First-principles data

Ti2NbW3Al10 in P4mm was studied in PET-OMAD-S (machine-learned potential), where its elastic stiffness constant C44 equals 93.99 GPa and its νH equals 0.322.
Within SCAN, delta-TaN is found to have an elastic stiffness constant C44 of 45.34 GPa, a νH of 0.362, a polycrystalline longitudinal sound velocity of 5.754 km/s, a vt (polycrystal) of 2.677 km/s and a θD from elastic constants of 409.6 K.
Within PET-OMat-S+D3(BJ) (machine-learned potential), InGa4AlAs6 in R3 is found to have an elastic stiffness constant C44 of 30.15 GPa, a νH of 0.264, a HV (empirical estimate) of 5.397 GPa, a polycrystalline longitudinal sound velocity of 4.692 km/s, a vt (polycrystal) of 2.657 km/s and a θD from elastic constants of 305.9 K.
Within DFT-PBEsol, fcc Pt is found to have an elastic stiffness constant C44 of 78.84 GPa, a νH of 0.393, a polycrystalline longitudinal sound velocity of 4.197 km/s, a vt (polycrystal) of 1.762 km/s and a θD from elastic constants of 240.5 K. In the lab, it shows a C44 of 76.5 GPa (fcc), a Poisson's ratio of 0.39 (298 K, annealed), a longitudinal speed of sound of 3.96 km/s (298 K), a transverse speed of sound of 1730 m/s, or 1.73 km/s (293 K) and a Debye temperature of 240 K (fcc).
Cu2Co3Ni3 in P4mm was studied in MACE-MPA-0 (machine-learned potential), where its elastic stiffness constant C44 equals 122.2 GPa.
TiNiSi in F-43m was studied in DFT-PBEsol, where its elastic stiffness constant C44 equals 109.5 GPa, its νH equals 0.255, its polycrystalline longitudinal sound velocity equals 7.601 km/s, its vt (polycrystal) equals 4.357 km/s and its θD from elastic constants equals 597.6 K.
InGaAl4N6 in P3m1 was studied in MACE-MPA-0+D3(BJ) (machine-learned potential), where its elastic stiffness constant C44 equals 67.81 GPa.
BaSrIrO4 in I4mm was studied in MACE-MPA-0 (machine-learned potential), where its elastic stiffness constant C44 equals 41.65 GPa, its νH equals 0.318, its polycrystalline longitudinal sound velocity equals 4.824 km/s, its vt (polycrystal) equals 2.493 km/s and its θD from elastic constants equals 336.1 K.
Within PET-OMat-S (machine-learned potential), LiPt2In3 in R3m is found to have an elastic stiffness constant C44 of 12.44 GPa, a νH of 0.407, a polycrystalline longitudinal sound velocity of 3.171 km/s, a vt (polycrystal) of 1.256 km/s and a θD from elastic constants of 151.6 K.
Bi3SbS6 in R3m was studied in PET-MAD-S 1.6+D3(BJ) (machine-learned potential), where its elastic stiffness constant C44 equals 20.36 GPa and its νH equals 0.265.
Within MACE-MPA-0 (machine-learned potential), Ni4GeSi3 in R3 is found to have an elastic stiffness constant C44 of 47.78 GPa.
Hf2BO in R-3m was studied in MACE-MPA-0 (machine-learned potential), where its elastic stiffness constant C44 equals 88.08 GPa, its νH equals 0.276, its polycrystalline longitudinal sound velocity equals 4.743 km/s, its vt (polycrystal) equals 2.637 km/s and its θD from elastic constants equals 370.2 K.
Ru2NiSi6 in I4/mmm was studied in PET-OMat-S (machine-learned potential), where its elastic stiffness constant C44 equals 45.58 GPa.
B2NP in P-6m2 (in the B2NAs lattice) was studied in DFT (LDA) (remark: doubtful), where its elastic stiffness constant C44 equals 23.09 GPa and its νH equals 0.340.
Within MACE-MPA-0 (machine-learned potential), CoAuCu in P3m1 is found to have an elastic stiffness constant C44 of 42.05 GPa and a maximum zone-centre vibrational frequency of the computational cell of 218.8 1/cm.
In5P4As in R3m was studied in GFN1-xTB (tight binding), where its elastic stiffness constant C44 equals 19.64 GPa.
Within DFT-PBEsol, Li2AuGe in F-43m is found to have an elastic stiffness constant C44 of 66.58 GPa and a νH of 0.287.
Within PET-MAD-S 1.6 (machine-learned potential), YHfCu2Si4 in P4mm is found to have an elastic stiffness constant C44 of 96.95 GPa.
Ru6PtNi in P-6m2 was studied in MACE-MPA-0 (machine-learned potential), where its elastic stiffness constant C44 equals 135.1 GPa, its νH equals 0.288, its polycrystalline longitudinal sound velocity equals 6.381 km/s, its vt (polycrystal) equals 3.484 km/s and its θD from elastic constants equals 483.7 K.
La2TiBiO6 in R3 was studied in SevenNet-0 (machine-learned potential), where its elastic stiffness constant C44 equals 28.02 GPa, its νH equals 0.337, its polycrystalline longitudinal sound velocity equals 3.867 km/s, its vt (polycrystal) equals 1.918 km/s and its θD from elastic constants equals 253.2 K.
Within GFN1-xTB (tight binding), In2Ga3P5 in R3m is found to have an elastic stiffness constant C44 of 28.97 GPa, a νH of 0.297, a HV (empirical estimate) of 4.998 GPa, a polycrystalline longitudinal sound velocity of 5.255 km/s, a vt (polycrystal) of 2.821 km/s and a θD from elastic constants of 326.5 K.
CsReS4 in I41/amd was studied in MACE-MPA-0 (machine-learned potential), where its elastic stiffness constant C44 equals 7.29 GPa, its νH equals 0.342, its polycrystalline longitudinal sound velocity equals 2.338 km/s, its vt (polycrystal) equals 1.145 km/s and its θD from elastic constants equals 117.6 K.
Within MACE-MPA-0 (machine-learned potential), InGaAlP3 in P3m1 is found to have an elastic stiffness constant C44 of 32.21 GPa, a νH of 0.296, a HV (empirical estimate) of 5.755 GPa, a polycrystalline longitudinal sound velocity of 5.952 km/s, a vt (polycrystal) of 3.205 km/s and a θD from elastic constants of 376.2 K.
Within SevenNet-l3i5 (machine-learned potential), Na2ZnMnO4 in P-6m2 is found to have an elastic stiffness constant C44 of 33.03 GPa, a νH of 0.334, a polycrystalline longitudinal sound velocity of 5.001 km/s, a vt (polycrystal) of 2.499 km/s and a θD from elastic constants of 352.0 K.
In3P2Sb in I-4m2 was studied in DFT-PBE, where its elastic stiffness constant C44 equals 32.12 GPa, its νH equals 0.285, its HV (empirical estimate) equals 3.798 GPa, its polycrystalline longitudinal sound velocity equals 4.110 km/s, its vt (polycrystal) equals 2.253 km/s and its θD from elastic constants equals 242.0 K.
face-centered cubic Pd was studied in DFT-PBE, where its elastic stiffness constant C44 equals 63.26 GPa. When Pd (Fm-3m) is measured, the C44 is 72 GPa (cubic, single crystal, 298 K, adiabatic).
In2AlAs3 in I-4m2 (in the In2AlP3 lattice) was studied in PET-MAD-S 1.6 (machine-learned potential), where its elastic stiffness constant C44 equals 39.93 GPa, its νH equals 0.362, its polycrystalline longitudinal sound velocity equals 4.835 km/s, its vt (polycrystal) equals 2.250 km/s and its θD from elastic constants equals 262.0 K.
PdNiGe4 in R-3m was studied in PET-OMat-S (machine-learned potential), where its elastic stiffness constant C44 equals 26.98 GPa, its νH equals 0.377, its polycrystalline longitudinal sound velocity equals 4.167 km/s, its vt (polycrystal) equals 1.851 km/s and its θD from elastic constants equals 241.0 K.
LaYCO in R3m was studied in MACE-MPA-0 (machine-learned potential), where its elastic stiffness constant C44 equals 70.19 GPa, its νH equals 0.274, its polycrystalline longitudinal sound velocity equals 5.991 km/s, its vt (polycrystal) equals 3.341 km/s and its θD from elastic constants equals 429.5 K.
Cs2AgSbI6 in P4/mmm was studied in DFT-PBE (remark: doubtful), where its elastic stiffness constant C44 equals 4.78 GPa, its νH equals 0.296, its polycrystalline longitudinal sound velocity equals 2.193 km/s, its vt (polycrystal) equals 1.180 km/s and its θD from elastic constants equals 109.8 K.
Within SevenNet-0 (machine-learned potential), In6P5As in P-4m2 is found to have an elastic stiffness constant C44 of 29.45 GPa.
Within DFT-r2SCAN, Hg3SSeTe in P3m1 is found to have an elastic stiffness constant C44 of 10.73 GPa, a νH of 0.378, a polycrystalline longitudinal sound velocity of 2.902 km/s, a vt (polycrystal) of 1.284 km/s and a θD from elastic constants of 138.1 K.